Calculated properties

When CeRuPO (tetragonal ZrCuSiAs type, P4/nmm) at ambient pressure is measured, the saturation moment per atom is 0.1075 μB (single crystal, along c, 2 K, SQUID magnetization). PBEsol predicts that CeRuPO (P4/nmm, no. 129) (at 15 GPa) (remark: doubtful) has a net magnetic moment μ of 0.00 μ_B/atom. PBE+D3(BJ) gives In2AlGaO6 (Cm) (-4.5% biaxial strain in the (100) plane) a calculated energy gap of 2.28 eV. Measurements on unstrained Si (phase not stated) find an electron mass of 0.19 m_e (lowest value of the anisotropic mass). PBE gives open-framework Si (Si24) (Cmcm) (+3% biaxial strain in the (100) plane, other dimensions held) an electron effective mass m* of 0.29 m_e. r2SCAN gives CsSbP2O8 (P-3, no. 147) (+1.6% uniaxial strain along [0001]) a hole effective mass m_h* harmonically averaged over directions of 2.523 m_e. PBE gives CoMn intermetallic (Pm-3m, no. 221) an incompressibility of 195 GPa. LDA predicts that ZnMnSeTe (R-3m) (spins ferromagnetic) has a V/N of 19.0 Å^3/atom. PBE predicts that ZrRuCo2Si4 (Pm) (at 8 GPa) has a V/N of 13.1 Å^3/atom. PBEsol gives hafnium zirconium titanium oxide (HfZr2TiO8) (C222, no. 21) (+3.6% biaxial strain in the (001) plane) a largest O–ligand distance in the first coordination shell of 2.201 Å and a strain perpendicular to the (001) plane of -4.454 %. LDA gives a sheet of CdCl2 an electron effective mass m* of 0.44 m_e. PBE predicts that copper indium scandium oxide (Cu2InScO4) (P-3m1, no. 164) (remark: doubtful) has a hole effective mass m_h* harmonically averaged over directions of 1.995 m_e. PBE predicts that Sc3AlGaN5 (Imm2) (+0.75% biaxial strain in the (010) plane) has a total energy per atom referenced to zero strain of 1.493 meV atom⁻¹ and an average in-plane stress (tensile positive) of 2.953 GPa. PBEsol gives YScBN3 (Imm2, no. 44) a formation energy of -0.94 eV per atom. In experiments on ZrO2 (monoclinic, P21/c), the shear modulus is 97 GPa (polycrystal, extrapolated to zero porosity). In experiments on ZrO2 (phase not stated), the Young's modulus is 210 GPa (ceramic, sintered). rigid-ion Morse (force field) gives rutile-type zirconia a Hill-averaged shear modulus G_H of 115.4 GPa, a Hill Young's modulus E_H of 302.2 GPa, an elastic stiffness coefficient c11 of 335.7 GPa, an elastic stiffness coefficient c12 of 248.2 GPa, an elastic stiffness coefficient c13 of 183.1 GPa and an elastic stiffness coefficient c33 of 484.5 GPa. RPBE predicts that indium aluminum oxide (InAlO3) (R3c, no. 161) has an electron effective mass m* of 0.29 m_e. r²SCAN+rVV10 predicts that lead cadmium iodide (PbCdI4) (P3m1, no. 156) (+3.6% biaxial strain in the (0001) plane) has a total energy per atom referenced to zero strain of 11.70 meV atom⁻¹ and an average in-plane stress (tensile positive) of 1.280 GPa. LDA gives Si3Ge3N8 (Pm) (-0.5% biaxial strain in the (001) plane) an electron effective mass m* of 0.45 m_e. PBE gives hafnium tin sulfide (HfSnS4) (P-3m1, no. 164) an electron effective mass m* of 0.45 m_e. PBEsol predicts that AgInTe2 (R3m) (-2.4% biaxial strain in the (11-20) plane, other dimensions held) has a ⟨d_NN⟩ of 2.813 Å, a shortest bond length from Te to its first coordination sphere of 2.742 Å and a largest Te–ligand distance in the first coordination shell of 2.944 Å. PBEsol gives a freestanding sheet of vanadium(III) oxychloride (+1.2% biaxial strain in its plane) a work function Φ of 5.29 eV. PBE gives BaMgF2Br2 (Cm, no. 8) a V/N of 24.2 Å^3/atom. PBE gives MgHgSeTe (R3m, no. 160) an elastic stiffness coefficient c33 of 59.22 GPa, an elastic stiffness coefficient c44 of 11.31 GPa, a Hill-averaged Poisson ratio of 0.338, a longitudinal sound velocity v_l (polycrystalline) of 3.151 km/s, an aggregate shear-wave velocity V_S of 1.560 km/s and a Debye temperature from elastic constants of 164.4 K. PBE predicts that Heusler NbRu2Al has a DOS within ~0.2 eV of E_F of 0.075 states/eV per atom. LDA predicts that TlGaSeTe (P-6m2, no. 187) has a V/N of 29.5 Å^3/atom. r2SCAN predicts that lithium manganese oxide (Li8MnO6) (R-3, no. 148) has a net magnetic moment μ of 0.20 μ_B/atom.